Simulation summary

Measurements on SrO2 (I4/mmm) at ambient pressure find a volume of 13.76 Å³/atom (diffraction). With LDA, we obtain for SrO$_{2}$ in Fm$\bar{3}$m (4 GPa) a V/N of 14.7 Å^3/atom.
Calculations on MgNaAs in P4/nmm (uniaxial [001] strain of -0.75%) with GLLB-SC yield a computed band-gap energy of 2.65 eV.
Calculations on LiOH in P4/nmm with PBE+D3(BJ) yield a computed E$_{g}$ (direct) of 4.363 eV.
Calculations on NaTiNBr in R3m (-1.5% biaxial strain in the (0001) plane) with optB86b-vdW yield a V/N of 15.7 Å^3/atom.
Calculations on Al$_{5}$Cu$_{3}$Pt$_{2}$ in P4/mmm (+1.5% (001) biaxial strain) with revPBE (remark: doubtful) yield a density of states within about 0.2 eV of the Fermi energy of 0.322 states/eV per atom.
With PW91, we obtain for Al$_{3}$NP$_{2}$ in I$\bar{4}$m2 a formation energy of -0.75 eV atom⁻¹.
Measurements on SiC (alpha, wurtzite, P63mc) find an electron mass of 0.6 m_e (300 K). With PBEsol, we obtain for SiC in P3m1 an effective mass of electrons of 0.35 m_0.
Calculations on Pb$_{2}$SbBr in P3m1 with PBE0@PBE yield a computed E$_{g}$ (direct) of 1.325 eV.